Q: What does hybrid DFT (HSE06) give for sulfur on the oxygen site (S_O) in LiFeC2O6 (R-3) (substituted fraction x = 1/24) (remark: not the ground state)?
A: The theoretical largest eigenvalue gap in the neighborhood of the Fermi level is 2.301 eV, the theoretical E_gap (HOMO-LUMO) is 2.301 eV, the total spin moment ms of the cell is 20 μB and the max. atomic spin moment ms is 4.220 μB.

Q: What does DFT-PBEsol give for a neutral As-on-Al antisite (site 2 of 3) in Ga2Al3P4As (Imm2) (30-atom cell)?
A: The theoretical largest eigenvalue gap in the neighborhood of the Fermi level is 0.434 eV.

Q: What does DD-r2SCANH give for Si3C (R3)?
A: The theoretical largest eigenvalue gap in the neighborhood of the Fermi level is 1.198 eV and the theoretical E_gap (HOMO-LUMO) is 1.198 eV.

Q: What does hybrid DFT (HSE06) give for germanium on the oxygen site (Ge_O) (2-fold site) in ZnMoO4 (P2/c) (with 12.5% germanium)?
A: The theoretical largest eigenvalue gap in the neighborhood of the Fermi level is 1.494 eV, the theoretical E_gap (HOMO-LUMO) is 1.494 eV and the total spin moment ms of the cell is 2 μB.
Measurements on ZnMoO4 (P2/c) find an optical gap of 3.17 eV (at an unstated temperature, by optical absorption, on a powder of microcrystals).

Q: What does HISS give for MnB2SnO6 (R-3)?
A: The theoretical largest eigenvalue gap in the neighborhood of the Fermi level is 5.418 eV, the theoretical E_gap (HOMO-LUMO) is 5.418 eV and the max. atomic spin moment ms is 4.532 μB.

Q: What does DD-r2SCANH give for Sb substituting for V in Ca3V2O8 (C2/m) (1 in 8)?
A: The theoretical largest eigenvalue gap in the neighborhood of the Fermi level is 6.495 eV and the theoretical E_gap (HOMO-LUMO) is 6.495 eV.
Experiment gives undoped Ca3V2O8 (R3c) an optical gap of 3.55 eV (powder, UV-vis diffuse reflectance onset).

Task: estimate the r2SCAN+D3(BJ)-ATM result for neutral interstitial lithium (Li_i) in Hf2Zr2S5Se3 (P3m1) (36-atom simulation cell) (remark: doubtful).
Answer: theoretical largest eigenvalue gap in the neighborhood of the Fermi level 0.668 eV

Task: estimate the GW (G0W0 from r2SCAN) result for α-MoO3.
Answer: theoretical largest eigenvalue gap in the neighborhood of the Fermi level 3.506 eV and theoretical E_gap (HOMO-LUMO) 3.506 eV
As measured, it has a band gap of 2.9 eV (crystalline).

Q: What does PBEsol0 give for As substituting for S in Be2SSe (P-4m2) (6.25% As)?
A: The theoretical largest eigenvalue gap in the neighborhood of the Fermi level is 1.956 eV, the theoretical E_gap (HOMO-LUMO) is 1.533 eV, the total spin moment ms of the cell is 1 μB and the max. atomic spin moment ms is 0.281 μB.

Task: estimate the DFT (r2SCAN) result for bismuth on the lutetium site (Bi_Lu) in M-type LuTaO4 (substituted fraction x = 1/4).
Answer: theoretical largest eigenvalue gap in the neighborhood of the Fermi level 3.974 eV and theoretical E_gap (HOMO-LUMO) 3.974 eV

Task: estimate the hybrid DFT (HSE06) result for MnPbTeO6 (P312) (remark: not the ground state).
Answer: theoretical largest eigenvalue gap in the neighborhood of the Fermi level 2.385 eV, theoretical E_gap (HOMO-LUMO) 2.385 eV and max. atomic spin moment ms 2.750 μB

Q: What does hybrid DFT (HSE06) give for bismuth on the gallium site (Bi_Ga) in wolframite-type GaTaO4 (substituted fraction x = 1/4)?
A: The theoretical largest eigenvalue gap in the neighborhood of the Fermi level is 3.760 eV and the theoretical E_gap (HOMO-LUMO) is 3.760 eV.
Experimentally, undoped GaTaO4 (P2/c) has a band gap of 4.61 eV (powder, diffuse reflectance).

Q: What does PBEsol+D3 give for germanium on the gallium site (Ge_Ga) (site 6 of 6) in Ga6AlP2As5 (Cm) (substituted fraction x = 1/12)?
A: The theoretical largest eigenvalue gap in the neighborhood of the Fermi level is 0.662 eV and the theoretical E_gap (HOMO-LUMO) is 0.000 eV.

Task: estimate the hybrid DFT (HSE06) result for barium on the potassium site (Ba_K) in K2LiCrF6 (Fm-3m) (substituted fraction x = 1/8) (remark: doubtful: the run may have ended in a false, metastable or unconverged electronic or spin state).
Answer: theoretical largest eigenvalue gap in the neighborhood of the Fermi level 3.946 eV and theoretical E_gap (HOMO-LUMO) 0.431 eV

Q: What does DFT (r2SCAN) give for tantalum on the tin site (Ta_Sn) in ilmenite-type ZnSnO3 (with 7.14% tantalum)?
A: The theoretical largest eigenvalue gap in the neighborhood of the Fermi level is 2.246 eV and the theoretical E_gap (HOMO-LUMO) is 0.000 eV.
As measured, undoped ZnSnO3 (R-3) has a band gap of 3.7 eV (powder, optical absorption).

Task: estimate the HSE06+D3(BJ) result for phosphorus on the sulfur site (P_S) (next to 3 Bi) in Bi3SbS3Te3 (Cm) (substituted fraction x = 1/9).
Answer: theoretical largest eigenvalue gap in the neighborhood of the Fermi level 0.515 eV and theoretical E_gap (HOMO-LUMO) 0.000 eV